[LDA] MgLa2SiO6 in R-3: formation energy per atom = -3.63 eV atom⁻¹
[r2SCAN+rVV10] L10 PtFe in P4/mmm, +1.6% biaxial strain in the (001) plane (remark: not the ground state): magnetic moment per atom = 0.00 μ_B/atom [expt.: unstrained PtFe (P4/mmm): net moment = 1.7 μB/atom]
[GGA-PBEsol] In5CuSe6S2 in R3m: calculated electronic band gap = 0.00 eV
[PET-OMat-S (machine-learned potential)] Ba2Zn7In in P-4m2 (remark: doubtful: it relaxed to a cell whose proportions differ from the given one's by over 8%): Hill shear modulus = 13.88 GPa, E_Hill = 37.16 GPa, single-crystal elastic constant C11 = 55.44 GPa, single-crystal elastic constant C12 = 28.01 GPa, single-crystal elastic constant C13 = 33.09 GPa, single-crystal elastic constant C33 = 46.95 GPa
[MS2] MgVN2 in P63/mmc, cell parameters taken from MgMoN2: magnetic moment per atom = 0.24 μ_B/atom
[r²SCAN] SrAuBi in P-6m2: crystallographic density Dx = 8.909 g/cm^3, mean nearest-neighbour distance = 3.052 Å, unit-cell edge length a = 4.810 Å, c lattice constant = 4.592 Å, average distance from the Au site to its 3 nearest neighbors = 2.777 Å
[GGA-PBEsol] Hg3ZnS2Se2 in P3m1: atomic volume = 25.5 Å^3/atom
[HSE] Ta5Rh in Cmmm, uniaxial strain ∥ [100]: +3%: electronic density of states near the Fermi level (within about 0.2 eV) = 0.562 states/eV per atom, E_strain = 7.495 meV/atom, uniaxial stress (tension positive) = 4.362 GPa
[mTASK] Sc3O4Br in P4/mmm: calculated smallest direct gap = 3.634 eV
[r2SCAN-L] InAl4P4Sb in R3m: orientationally averaged effective hole mass (harmonic average) = 0.306 m₀
[r2SCAN-L] CsCl-type RuAl: calculated electronic band gap = 0.00 eV [expt.: band gap = 0 eV (metallic, no gap)]
[MVS] Ba3Cd4Ge2 in C2/m, cell parameters taken from Ba3Zn4Ge2: electronic density of states near the Fermi level (within about 0.2 eV) = 0.570 states/eV per atom
[HSE06+D3] Zr3TiS8 in R-3m, at 1 GPa: relative volume change = -3.859 %
[rev-vdW-DF2] HP1-SiS2: calculated smallest direct gap = 3.066 eV
[LDA] YSe in F-43m: shear sound speed (polycrystalline) = 1.137 km s⁻¹, ΘD (elastic) = 123.1 K
[MACE-MPA-0 (machine-learned potential)] In4GaSb2As3 in Cm: formation energy per atom = -0.20 eV atom⁻¹
[GGA-PBEsol] WMo4Si3 in I4/mcm: reflectance (589 nm) = 49.18 %, refractive index at 589 nm = 3.626, refractive index at 193 nm = 2.335, extinction coefficient at 193 nm = 2.093
[PBEsol+SOC] UNi2B2C in I4/mmm: magnetic moment per atom = 0.00 μ_B/atom
[HSE12s] CdHg5Te6 in P3m1: calculated electronic band gap = 0.17 eV
[AK13] BaCaCd4As4 in Cmmm: strong-absorption edge at α = 10 × 10⁴ cm⁻¹ = 1.870 eV, reflectance (589 nm) = 42.73 %, refractive index at 589 nm = 4.529, extinction coefficient at 589 nm = 1.031, refractive index at 193 nm = 1.056, extinction coefficient at 193 nm = 2.140
[revTPSS] Cu2GeTe3 in Imm2: electronic density of states near the Fermi level (within about 0.2 eV) = 0.170 states/eV per atom
[rev-vdW-DF2] CuO in Cmce, initial space group Cmc21: atomic volume = 10.3 Å^3/atom [expt.: CuO (C2/c): volume = 9.85 Å³/atom (diffraction)]
[r²SCAN] α-GeTe in R3m, [1-100]–[11-20] shear strain: +4.5%: calculated smallest direct gap = 0.803 eV
[mBEEF] Y3VCo8 in R3m: magnetic moment per atom = 0.91 μ_B/atom